crystal  space group  system  theory  enthalpy of formation [eV atom⁻¹]  experimental value
ThTi2O6  C2/m  -  r2SCAN+U  -3.6  formation enthalpy -3097 kJ/mol (298 K, oxide melt drop solution calorimetry)
trigonal Mg(IO3)2  P3, #143  -  r2SCAN+rVV10  -1.0  -
orthorhombic MgHg2Te2S  Cmc21, #36  -  r2SCAN+rVV10  -0.5  -
Sr16HgZn7P16  P1  -  HSEsol  -1.1  -
orthorhombic Co3Ga2Ge  Cmmm, #65  spin polarisation off  r2SCAN  0.0  -
cubic Mo24AgSi7  Im-3, #204  -  r2SCAN  -0.2  -
triclinic Ni2HTeO6  P1, #1  -  r2SCAN  -1.0  -
tetragonal TaPd6Pt  I4/mmm, #139  -  r2SCAN  -0.4  -